formula & symmetry & system & functional & remark & result & experiment \\
\hline
FeCoPdNi & P2/m & +1% biaxial strain in the (001) plane & WC & - & volume 12.1 Å³/atom & - \\
YNaPb2S4 & P2/m & - & LDA & doubtful & mean electron mass 0.33 m_e & - \\
In$_{5}$Al$_{3}$P$_{4}$Sb$_{4}$ & R3m & - & HSE03 & - & volume 28.1 Å³/atom & - \\
Ru2BiO6 & P-31m & +3% biaxial strain in the (0001) plane, other dimensions held & LAK & doubtful: the average over energy may be far from the value at the Fermi level itself, and can even change the other way & density of states within about 0.2 eV of the Fermi level 0.776 states/eV per atom & - \\
MgV$_{3}$Fe$_{8}$ & R3m & - & MACE-MPA-0 (machine-learned potential) & - & bulk modulus 150 GPa & - \\
Ta3CrAl2C2 & P3m1 & +3% biaxial strain in the (0001) plane & HISS & - & density of states within about 0.2 eV of the Fermi level 0.203 states/eV per atom; energy relative to the unstrained cell 18.69 meV/atom; mean in-plane stress, positive in tension 7.849 GPa & - \\
NbMn$_{2}$Te$_{6}$ & C2/m & under biaxial strain of -0.8% in the (010) plane & PBEsol+DMFT & - & largest lasting moment of a d shell in the paramagnet 2.741 μB; largest instantaneous moment of a d shell 3.086 μB & - \\
C10H24Cu2N4O8 & P-1 & at 0.5 GPa & rVV10 & not the ground state; without LO-TO splitting & top optical phonon 3089 cm-1 & - \\
Lu2SeO5 & Aem2 & - & rVV10 & - & energy of formation -2.65 eV/atom & - \\
SrCrF$_{6}$ & Fm$\bar{3}$m & - & PBEsol & - & density of states within about 0.2 eV of the Fermi level 0.971 states/eV per atom; spin polarisation near the Fermi level 100 %; largest spin moment on one atom 1.684 μB & - \\
In$_{2}$BiS & R$\bar{3}$m & - & rMS-RPBEl & doubtful & mean Fermi velocity 7.444 10⁵ m/s & - \\
CuZnAlSe3 & Cm & - & SG4 & - & bulk modulus 70 GPa & - \\
B$_{2}$NSb & - & 2D sheet, both in-plane lattice constants changed by +1.5% & PBE0@PBE & - & calculated band gap 1.63 eV & - \\
TaGeBi & P4/nmm & on the lattice of TaGeSb & SCAN & - & calculated band gap 0.00 eV & - \\
Fe$_{5}$Pt$_{4}$Ni & Pmmm & - & PBEsol+DMFT & - & largest lasting moment of a d shell in the paramagnet 2.498 μB; largest instantaneous moment of a d shell 2.759 μB & - \\
dimanganese trisulfide & R$\bar{3}$c & under biaxial strain of -0.5% in the (0001) plane & HSE06 & - & calculated band gap 0.00 eV & - \\
LuGa$_{2}$Al$_{4}$P$_{7}$ & Imm2 & at 0.5 GPa & r2SCAN & - & calculated smallest direct gap 1.553 eV & - \\
HgBrI & Cmc2$_{1}$ & at 4 GPa & rev-vdW-DF2 & - & calculated smallest direct gap 0.973 eV & HgBrI (alloy, Cmc21) at ambient pressure: band gap = 2.7 eV (approximate absorption edge from UV-vis diffuse reflectance) \\
L10 VPt & - & - & r2SCAN & - & density of states within about 0.2 eV of the Fermi level 0.623 states/eV per atom; mean Fermi velocity 4.893 10⁵ m/s & - \\
NaZn$_{4}$As$_{3}$ & R$\bar{3}$m & under uniaxial strain of -0.8% in the [11$\bar{2}$0] direction & r2SCAN & - & energy relative to the unstrained cell 0.489 meV/atom; uniaxial stress, positive in tension -0.895 GPa & - \\
Ti5Ir & C2/m & - & r2SCAN & - & volume 16.2 Å³/atom & - \\
LiZr3C2 & P63/mmc & on the lattice of MgZr3C2 & r2SCAN & - & density of states within about 0.4 eV of the Fermi level 0.550 states/eV per atom & - \\
Zr$_{10}$CrW & P$\bar{1}$ & - & r2SCAN & - & density 7.373 g/cm³; mean distance to the nearest neighbour 2.839 Å; lattice constant a 5.788 Å; lattice constant b 6.786 Å; lattice constant c 7.692 Å; mean distance from the Cr site to its 8 nearest neighbours 2.804 Å & - \\
Fe6GaCd & P4/mmm & - & PET-OMat-S (machine-learned potential) & - & energy of formation 0.09 eV/atom & - \\
Na2SeS & P63mc & +1.6% biaxial strain in the (10-10) plane & vdW-DF2 & - & mean electron mass 0.35 m_e & - \\
Zn$_{2}$Ga$_{3}$AlO$_{8}$ & R$\bar{3}$m & +3.6% shear deformation between [1$\bar{1}$00] and [0001] & PBEsol & - & mean electron mass 0.26 m_e & - \\
CrFe2Al & P4/mmm & - & MGGAC & - & density of states within about 0.2 eV of the Fermi level 0.990 states/eV per atom; mean Fermi velocity 2.124 10⁵ m/s & - \\
Pd2Si5GeP4 & P1 & -1.5% uniaxial strain along [010] & r2SCAN & - & energy relative to the unstrained cell 2.294 meV/atom; uniaxial stress, positive in tension -2.819 GPa & - \\
WPBi & I4/mmm & - & r2SCAN+rVV10 & - & volume 20.3 Å³/atom & - \\
TaS & I41md & - & HSE12s & - & calculated band gap 0.00 eV & - \\
MnFeCd & Pnma & - & HSE06 & doubtful & volume 17.2 Å³/atom & - \\
IrIn2 & Fddd & -2.25% uniaxial strain along [100] & BEEF-vdW & - & density of states within about 0.4 eV of the Fermi level 0.512 states/eV per atom & - \\